Calculated properties

1. WCr in P4/nmm, (001) surface, 6.0 Å film: HSE computed energy band gap 0.00 eV
2. AgCuZnSiTe4 in I-4: r²SCAN a-axis lattice constant 6.075 Å, lattice parameter c 12.23 Å
3. Ir2PdGa3(1 1 0) surface in P4/mmm, d_slab = 8.2 Å: HISS computed energy band gap 0.00 eV
4. SrCaPtAl in R3m, (11-20) surface, 6.5 Å film: TM (remark: doubtful) electronic density of states near the Fermi level (within about 0.2 eV) 0.874 states/eV per atom
5. Ti3Sn in Pm-3m, Gd incorporated on the Ti sublattice, substitution level 1/24: MACE-MPA-0 (machine-learned potential) ΔE_sub 0.70 eV
6. ZrTiN2 in I41/amd, (001) surface, 10.9 Å film: SCAN+rVV10 computed energy band gap 0.00 eV
7. ordered Mg0.25Cd0.25Hg0.5Te(11-20) surface in R3m, d_slab = 6.9 Å: PET-OMat-S+D3(BJ) (machine-learned potential) surface energy σ 0.36 J/m2
8. AgInS2 in Pna21, (100) surface, 3.5 Å film: HSEsol computed direct gap Eg,dir 3.135 eV; vs experiment: bulk AgInS2 (Pna21): band gap 2.01 eV (10 K, photoluminescence)
9. LaAg2Sn in P63/mmc: r²SCAN formation energy -0.44 eV atom⁻¹
10. Ag3PTe4 in Pmn21: SOGGA computed energy band gap 0.00 eV
11. NbIr in P4/mmm, Mn incorporated on the Nb sublattice, substitution level 1/16: MACE-MPA-0 (machine-learned potential) ΔE_sub 0.40 eV
12. TiFeAl2 in F-43m: ωB97X computed energy band gap 5.03 eV